Calculated properties

Within r²SCAN+rVV10, ZrO₂:Y (Pca2₁, 18.8% cation-site substitution, 4.69% of O sites vacant for charge balance) (unstressed, disorder represented by a single Zr₂₆Y₆O₆₁ quasirandom cell) (remark: the polar phase is strongly distorted; a more distorted form of the stress-free polar phase is lower) is found to have a lattice constant a of 5.240 angstrom, a b of 5.129 angstrom and a cell parameter c of 5.163 angstrom.

Within r²SCAN+rVV10, layered-hexagonal AlN with zero layer buckling imposed (lattice-matched in plane to wurtzite (0001), biaxially strained by -1%) (remark: not checked against measurements) is found to have a lattice constant a of 3.073 angstrom and a cell parameter c of 4.443 angstrom.

Within r2SCAN meta-GGA, HfO₂:La (Pca2₁, 6.25% cation-site substitution, 1.56% of O sites vacant for charge balance) ((001) film, ε_xx = ε_yy = -2%, single SQS cell (Hf₃₀La₂O₆₃)) (remark: not checked against measurements) is found to have a lattice constant a of 5.175 angstrom, a b of 4.956 angstrom and a cell parameter c of 5.174 angstrom.

the 180° DW on (112̄0) in wurtzite-type Al₀.₆₆₇Yb₀.₃₃₃N (armchair polarity-inversion boundary, single sample of random alloy occupancy over 240 sites) was studied in r²SCAN+rVV10, where its single-domain lattice parameter a equals 3.330 angstrom and its single-domain lattice constant c equals 5.092 angstrom.

Within DFT (PBEsol), Al₀.₆₇Sc₀.₃₃N in the flat-layer P6_3/mmc-type hexagonal structure (planarity imposed), 16.7% of cation sites occupied by B (unstressed, disorder represented by a single Al₂₄Sc₁₆B₈N₄₈ quasirandom cell) (remark: not checked against measurements) is found to have a lattice constant a of 3.296 angstrom and a cell parameter c of 4.558 angstrom.

Within DFT (PBEsol), SrTiO₃ (perovskite, 4 f.u. cell, 1 Hf in place of Ti) ((111) layer, +2% equibiaxial strain, P1 space group, pc axes a ≤ b ≤ c) (remark: not checked against measurements; for one orientation of the dopants) is found to have an a of 3.966 angstrom, a lattice constant b of 3.972 angstrom, a unit-cell edge length c of 3.995 angstrom, a volume per formula unit of 62.90 Å³, an average bond angle at anions shared by neighboring octahedra of 165.9 degrees and a largest absolute difference between a cell angle and 90° of 1.5 degrees.

ZrO₂:Gd (Pca2₁, 12.5% cation-site substitution, 3.12% of O sites vacant for charge balance) ((001) film, ε_xx = ε_yy = 0%, single SQS cell (Zr₂₈Gd₄O₆₂)) was studied in r²SCAN+rVV10 (remark: not checked against measurements; a more distorted form of the stress-free polar phase is lower), where its lattice constant a equals 5.293 angstrom, its b equals 5.110 angstrom and its cell parameter c equals 5.168 angstrom.

GaN in the flat-layer P6_3/mmc-type hexagonal structure (planarity imposed), 50% of cation sites occupied by Sc (film constrained in plane to the (0001) net of the wurtzite phase, equibiaxial strain +1%, alloy modeled by one Ga₂₄Sc₂₄N₄₈ SQS) was studied in r2SCAN meta-GGA (remark: not checked against measurements), where its lattice constant a equals 3.417 angstrom and its cell parameter c equals 4.678 angstrom.

When MgCd (Pmma) is measured, a = 5.005, b = 3.227, c = 5.277 Å (diffraction, on the paper's own axes). Within DFT (PBEsol), B19 Mg₀.₅Cd₀.₅ (cell setting with b < a < c) is found to have an a of 4.941 angstrom, a lattice constant b of 3.197 angstrom and a cell parameter along the c axis of 5.194 angstrom.

In experiments on Sn2IrCa (Cmcm), a = 4.295, b = 10.795, c = 7.586 Å (X-ray diffraction, on the paper's own axes). Within r2SCAN meta-GGA, Sn₂IrCa [Cmcm] (a < c < b) is found to have an a of 4.327 angstrom, a lattice constant b of 10.856 angstrom and a cell parameter along the c axis of 7.577 angstrom.

ZrO₂:Sc (Pca2₁, 12.5% cation-site substitution, 3.12% of O sites vacant for charge balance) (unstressed, disorder represented by a single Zr₂₈Sc₄O₆₂ quasirandom cell) was studied in r²SCAN+rVV10 (remark: not checked against measurements; the polar phase is strongly distorted), where its lattice constant a equals 5.232 angstrom, its b equals 5.064 angstrom and its cell parameter c equals 5.102 angstrom.

Within r2SCAN meta-GGA, AlN with dual cation substitution by Ca (4.17%) and V (2.08%) in the layered-hexagonal (h-BN-type) phase, layers held planar (unstressed, disorder represented by a single Al₄₅Ca₂VN₄₈ quasirandom cell) (remark: not checked against measurements) is found to have a lattice constant a of 3.322 angstrom and a cell parameter c of 4.182 angstrom.

When PtCd0.5Zn0.5 (P4/mmm) is measured, a = 2.9, c = 7.24 Å (Guinier powder diffraction). Within r2SCAN meta-GGA, ordered PtCd₀.₅Zn₀.₅ [P4/mmm] is found to have an a of 2.9251 angstrom and a cell parameter along the c axis of 7.2689 angstrom.

wurtzite GaN with In on 16.7% of the cation sites ((0001) film at 0% biaxial strain, one quasi-random Ga40In8N48 cell) was studied in r²SCAN+rVV10 (remark: not checked against measurements), where its lattice constant a equals 3.236 angstrom and its cell parameter c equals 5.260 angstrom.

Within DFT-LDA, Mg/Ti co-doped rocksalt GaN with 25% Mg and 25% Ti on the cation sites (unstressed, disorder represented by a single Ga₂₄Mg₁₂Ti₁₂N₄₈ quasirandom cell) (remark: not checked against measurements) is found to have a lattice constant a of 4.211 angstrom.

Within r2SCAN meta-GGA, HfO₂:Al (Pca2₁, 6.25% cation-site substitution, 1.56% of O sites vacant for charge balance) (unstressed, disorder represented by a single Hf₃₀Al₂O₆₃ quasirandom cell) (remark: not checked against measurements) is found to have a lattice constant a of 5.244 angstrom, a b of 5.010 angstrom and a cell parameter c of 5.047 angstrom.

Ruddlesden-Popper Ba2TiO4 ((001) film at 0% biaxial strain, space group Fmm2, the ideal Ruddlesden-Popper cell's axes a ≤ b) was studied in DFT (PBEsol) (remark: not checked against measurements), where its a equals 3.986 angstrom, its lattice constant b equals 3.986 angstrom, its unit-cell edge length c equals 13.199 angstrom, its volume per formula unit equals 104.85 Å³ and its average bond angle at anions shared by neighboring octahedra equals 177.5 degrees.

LiNi2Si [Fm-3m] was studied in DFT (PBEsol), where its a equals 5.477 angstrom.

Within DFT (PBEsol), gallium-doped TiO₂ anatase with interstitial lithium (1 Ga in place of Ti and 1 Li_int in 16 formula units) (most stable configuration found, fully relaxed cell, C2 symmetry, ideal anatase axes with a ≤ b) (remark: not checked against measurements) is found to have an a of 3.784 angstrom, a lattice constant b of 3.784 angstrom, a unit-cell edge length c of 9.538 angstrom and a volume per formula unit of 34.14 Å³.

perovskite KNbO3 ((001) film at -1% biaxial strain, space group Cm, pseudocubic axes a ≤ b) was studied in DFT (PBEsol) (remark: not checked against measurements; functionals give different space groups), where its a equals 3.965 angstrom, its lattice constant b equals 3.965 angstrom, its unit-cell edge length c equals 4.065 angstrom, its volume per formula unit equals 63.89 Å³, its average bond angle at anions shared by neighboring octahedra equals 172.1 degrees and its largest absolute difference between a cell angle and 90° equals 0.1 degrees.

Within r²SCAN+rVV10, zinc blende Ga0.75Sc0.25N with Y on 12.5% of the cation sites (stress-free, one quasi-random Ga30Sc12Y6N48 cell) (remark: not checked against measurements) is found to have a lattice constant a of 4.676 angstrom.

Within r²SCAN+rVV10, Hf₀.₅Zr₀.₅O₂:Er (Pca2₁, 6.25% cation-site substitution, 1.56% of O sites vacant for charge balance) (unstressed, disorder represented by a single Hf₁₅Zr₁₅Er₂O₆₃ quasirandom cell) (remark: not checked against measurements) is found to have a lattice constant a of 5.261 angstrom, a b of 5.054 angstrom and a cell parameter c of 5.089 angstrom.

rutile TiO2 ((110) film strained 25% of the way to the lattice of RuO2, space group Cmm2, the ideal rutile cell's axes a ≤ b) was studied in DFT (PBEsol) (remark: not checked against measurements; its symmetry isn't settled), where its a equals 4.569 angstrom, its lattice constant b equals 4.569 angstrom, its unit-cell edge length c equals 2.978 angstrom, its volume per formula unit equals 31.08 Å³ and its largest absolute difference between a cell angle and 90° equals 0.2 degrees.

Within DFT-LDA, Al-doped rutile TiO₂ with 2 Al replacing Ti and 1 O vacancy per 8 formula units ((110) film, biaxial strain ε = +2%, minimum-energy configuration among those sampled, Cm space group, ideal rutile coordinates with a ≤ b) (remark: not checked against measurements) is found to have an a of 4.521 angstrom, a lattice constant b of 4.521 angstrom, a unit-cell edge length c of 2.986 angstrom, a volume per formula unit of 30.52 Å³ and a largest absolute difference between a cell angle and 90° of 0.4 degrees.